{"formula": "Fe2O3", "sg": "R-3c", "case": "(10-11) surface, 7.8 Å film", "xc": "DFT-PBEsol", "work function φ [eV]": 5.2, "experimental value": "Fe2O3 (γ, spinel type, Fd-3m): work function = 3.9 eV"}
{"formula": "LiNbO3-type ZnSnO3", "sg": "R3c", "xc": "DFT-PBE", "volume per atom [Å3/atom]": 12}
{"formula": "GaS", "sg": "R-3m", "case": "nanosheet, 3 layers", "xc": "DFT (LDA)", "remark": "doubtful: it includes the strain energy of another functional's geometry", "energy of cleavage [J/m2]": 0.2}
{"formula": "Ag2NiSn(100) slab", "sg": "P4/nmm", "case": "8.3 Å film", "xc": "DFT-PBE", "DOS within ~0.2 eV of EF [states/eV per atom]": 0.468}
{"formula": "Hf2Cd(001) slab", "sg": "I4/mmm", "case": "20.6 Å film", "xc": "DFT (LDA)", "remark": "doubtful: it includes the strain energy of another functional's geometry", "surface energy [J/m2]": 2.7}
{"formula": "MoAl5", "sg": "R-3c", "case": "point defect W_Mo, 12.5% W", "xc": "SCAN", "DOS within ~0.4 eV of EF [states/eV per atom]": 0.242}
{"formula": "Sn4As3P", "sg": "Pm-3m", "case": "point defect Se_As, 1 in 12", "xc": "DFT-PBEsol", "cell parameter a [Å]": 5.683, "⟨d⟩ from the doped site to its 6 NNs [Å]": 2.889, "volume change per atom [%]": 0.550}
{"formula": "ScTaMnCo", "sg": "P4mm", "case": "(110) surface, 6.5 Å film", "xc": "DFT-PBEsol", "remark": "doubtful", "calculated E_gap [eV]": 0.0}
{"formula": "monoclinic As2Se3", "case": "nanosheet, 1 layer", "xc": "PBE0@PBE", "calculated E_gap [eV]": 3.3, "experimental value": "As2Se3 (P21/c): band gap = 1.99 eV (an indirect gap, at 10 K, by electroabsorption, on a single crystal)"}
{"formula": "C54 TiSi2(001) slab", "sg": "Fddd", "case": "10.7 Å film", "xc": "DFT-PBE", "work function φ [eV]": 3.7, "experimental value": "TiSi2 (Fddd): work function = 3.95 eV"}
{"formula": "Al2PAs", "sg": "P3m1", "case": "(11-20) surface, 4.0 Å film", "xc": "DFT-PBE", "ionisation energy [eV]": 5.8}
{"formula": "Pd2AuSn2(11-20) slab", "sg": "P3m1", "case": "8.9 Å film", "xc": "WC", "work function φ [eV]": 4.5}
{"formula": "GaBPAs", "sg": "R3m", "case": "neutral point defect Ga_As, 28-atom cell", "xc": "DFT (LDA)", "DOS within ~0.4 eV of EF [states/eV per atom]": 0.169}
{"formula": "AgCuAl(11-20) slab", "sg": "R3m", "case": "7.2 Å film", "xc": "DFT-PBE", "surface energy [J/m2]": 0.9}
{"formula": "Li(110) slab", "sg": "Im-3m", "case": "12.1 Å film", "xc": "PBE+D3(BJ)", "DOS within ~0.2 eV of EF [states/eV per atom]": 0.487}
{"formula": "MgCdS2(11-20) slab", "sg": "R-3m", "case": "11.4 Å film", "xc": "DFT-PBE", "surface energy [J/m2]": 0.7}
{"formula": "HfTaTe4", "sg": "P2/m", "case": "sheet, 2 layers", "xc": "rev-vdW-DF2", "average nearest-neighbour interatomic distance [Å]": 2.825, "vertical height h between the lowest and highest atoms [Å]": 10.38, "mean interlayer distance [Å]": 6.740}
{"formula": "WFe2Al", "sg": "Fm-3m", "xc": "EAM (force field)", "remark": "not the ground state", "volume per atom [Å3/atom]": 14}
{"formula": "CaCl2", "sg": "R-3m", "case": "sheet, 2 layers", "xc": "rev-vdW-DF2", "energy of cleavage [J/m2]": 0.2}
{"formula": "HgZn3S2Se2", "sg": "Pmm2", "case": "point defect P_S (next to 4 Zn), 1 in 8", "xc": "DFT (r2SCAN)", "calculated width of the largest electronic gap close to EF [eV]": 1.106, "calculated energy of the lowest unoccupied state relative to the highest occupied state [eV]": 0.000}
{"formula": "scheelite-type YVO4(001) slab", "sg": "I4_1/a", "case": "5.6 Å film", "xc": "PET-OMat-S (machine-learned potential)", "surface energy [J/m2]": 0.6}
{"formula": "PtPd3Ni2Si3", "sg": "Amm2", "case": "neutral point defect Si_Ni, 36-atom cell", "xc": "DFT-PBEsol", "mean outward NN displacement Δr around the defect [Å]": 0.180, "maximum host-atom displacement Δr_max [Å]": 0.263}
{"formula": "W2PtCuAl8", "sg": "P4/mmm", "xc": "DFT-PBEsol", "DOS within ~0.4 eV of EF [states/eV per atom]": 0.185}
{"formula": "β-Si3N4(0001) slab", "sg": "P6_3/m", "case": "7.3 Å film", "xc": "DFT (r2SCAN)", "ionisation energy [eV]": 6.0}
{"formula": "wollastonite (CaSiO3)", "sg": "P-1", "xc": "MACE-MPA-0 (machine-learned potential)", "ΔEf [eV/atom]": -3.2, "experimental value": "formation enthalpy = -1630 kJ/mol (wollastonite, 298 K, derived from reaction equilibria, phase equilibrium experiments)"}
{"formula": "LaCu2Ge2", "sg": "I4/mmm", "case": "(100) surface, 4.2 Å film", "xc": "DFT-PBE", "remark": "doubtful", "DOS within ~0.2 eV of EF [states/eV per atom]": 0.347}
{"formula": "In2GaAlAs4(010) slab", "sg": "Cm", "case": "8.4 Å film", "xc": "PET-OMAD-S (machine-learned potential)", "surface energy [J/m2]": 0.6}
{"formula": "fluorite CdF2", "xc": "DFT-PBE", "cell parameter a [Å]": 5.489, "experimental value": "a = 5.389 Å (fluorite)"}
{"formula": "CaSO4(110) slab", "sg": "F-43m", "case": "6.0 Å film", "xc": "PBE+D4", "E_vac − E_CBM [eV]": 2.3}
{"formula": "zinc-blende CdSe", "sg": "F-43m", "case": "Ag substituting for Cd, 1 in 16", "xc": "DFT (r2SCAN)", "cell parameter a [Å]": 6.129, "⟨d⟩ from the doped site to its 4 NNs [Å]": 2.621, "volume change per atom [%]": -0.664}
{"formula": "CSi3", "sg": "R3m", "xc": "DFT-PBE", "cell parameter a [Å]": 3.412, "lattice constant c [Å]": 17.73, "mass per unit volume [g/cc]": 2.683, "average nearest-neighbour interatomic distance [Å]": 2.035, "smallest interatomic separation [Å]": 1.924}
{"formula": "LiLaSnP2", "sg": "Pmmm", "case": "point defect Hf_La, 16.7% Hf", "xc": "DFT-PBEsol", "cell parameter a [Å]": 3.932, "unit cell dimension b [Å]": 3.993, "lattice constant c [Å]": 6.387, "⟨d⟩ from the doped site to its 8 NNs [Å]": 2.871, "volume change per atom [%]": -2.003}